rev-vdW-DF2 run on Sc5Ge3 [P6_3/mcm, hexagonal] finished: atomic volume = 20 Å^3/atom
rVV10 run on wolframite-type MnWO4 finished: atomic volume = 12 Å^3/atom; vs expt.: volume 11.50 Å³/atom (diffraction)
MS2 run on Cr [Im-3m] finished: atomic volume = 12 Å^3/atom; vs expt.: volume 11.99 Å³/atom (diffraction)
DFT-PBE run on KBiSe2 [R-3m, rhombohedral] finished: atomic volume = 31 Å^3/atom; vs expt.: volume 30.22 Å³/atom (298 K, diffraction)
revPBE+D3 run on CsBi4Te6 [C2/m, monoclinic] finished: atomic volume = 36 Å^3/atom; vs expt.: volume 36.49 Å³/atom (293 K, diffraction)
vdW-DF-cx run on MgB4 [Pnma, orthorhombic] finished: atomic volume = 9 Å^3/atom; vs expt.: volume 9.04 Å³/atom (diffraction)
revPBE+D3 run on In2BP3O12 [P63/m] finished: atomic volume = 13 Å^3/atom; vs expt.: volume 12.42 Å³/atom (293 K, diffraction)
PBE0 run on Gd4GaSbS9 [Aea2, orthorhombic] finished: atomic volume = 23 Å^3/atom; vs expt.: volume 22.16 Å³/atom (293 K, diffraction)
optB86b-vdW run on eta-TiNi3 [P6_3/mmc, hexagonal] finished: atomic volume = 11 Å^3/atom; vs expt.: volume 11.67 Å³/atom (diffraction)
r2SCAN+rVV10 run on BaGa2Si2O8 [C2/c, monoclinic] finished: atomic volume = 15 Å^3/atom; vs expt.: volume 14.71 Å³/atom (diffraction)
BLYP run on antifluorite Mg2Sn finished: atomic volume = 27 Å^3/atom; vs expt.: volume 25.80 Å³/atom (diffraction)
OFR2 run on rock-salt AgBr [Fm-3m, cubic] finished: atomic volume = 23 Å^3/atom; vs expt.: volume 24.04 Å³/atom (diffraction)
B3LYP run on alpha-GaF3 finished: atomic volume = 13 Å^3/atom; vs expt.: volume 11.77 Å³/atom (293 K, diffraction)
AM05 run on spinel ZnCo2O4 finished: atomic volume = 9 Å^3/atom
optB86b-vdW run on Cs2CdGe3Se8 [P2_12_12_1, orthorhombic] finished: atomic volume = 31 Å^3/atom; vs expt.: volume 31.10 Å³/atom (293 K, diffraction)
HSE06+D3 run on Tl3AsSe3 [R3m, rhombohedral] finished: atomic volume = 27 Å^3/atom; vs expt.: volume 28.50 Å³/atom (diffraction)
HSE06+D3 run on orthorhombic LaInO3 [Pnma, orthorhombic] finished: atomic volume = 14 Å^3/atom; vs expt.: volume 13.97 Å³/atom (295 K, diffraction)
LAK run on ErBiW2O9 [Pnma, orthorhombic] finished: atomic volume = 14 Å^3/atom; vs expt.: volume 13.79 Å³/atom (293 K, diffraction)
PBEsol, at 300 K with vibrations, on the crystal relaxed again in that run on B2 MgAg [Pm-3m, cubic] finished: atomic volume = 18 Å^3/atom; vs expt.: volume 16.85 Å³/atom (diffraction)
DFT (LDA) run on orthorhombic PrScO3 finished: atomic volume = 13 Å^3/atom; vs expt.: volume 13.01 Å³/atom (298 K, diffraction)
vdW-DF-cx run on PbTaSe2 [P-6m2, hexagonal] finished: atomic volume = 24 Å^3/atom; vs expt.: volume 23.96 Å³/atom (diffraction)
DFT-PBE run on beta-LiAl finished: atomic volume = 16 Å^3/atom
AM05 run on L21 Co2TiAl finished: atomic volume = 12 Å^3/atom
HSEsol run on α-ThSi2-type LaSi2 finished: atomic volume = 21 Å^3/atom
AM05 run on RbCuZrSe3 [Cmcm, orthorhombic] finished: atomic volume = 25 Å^3/atom
MS2 run on berndtite (SnS2) [P-3m1, trigonal] finished: atomic volume = 25 Å^3/atom
RPBE run on rock-salt BaS [Fm-3m, cubic] finished: atomic volume = 35 Å^3/atom; vs expt.: volume 32.58 Å³/atom (diffraction)
r2SCAN-L run on A15 V3Ir finished: atomic volume = 14 Å^3/atom; vs expt.: volume 13.70 Å³/atom (diffraction)
r2SCAN+D4 run on CeVO4 [I41/amd] finished: atomic volume = 15 Å^3/atom; vs expt.: volume 14.62 Å³/atom (diffraction)
PET-OMat (a learned potential that was trained on PBE), at its own relaxed structure and not DFT's run on ErSi2 [P6/mmm, hexagonal] finished: atomic volume = 19 Å^3/atom
DFT-PBEsol run on GdNi [Cmcm, orthorhombic] finished: atomic volume = 19 Å^3/atom; vs expt.: volume 20.62 Å³/atom (diffraction)
DFT-r2SCAN run on CsTi3Bi5 [P6/mmm, hexagonal] finished: atomic volume = 32 Å^3/atom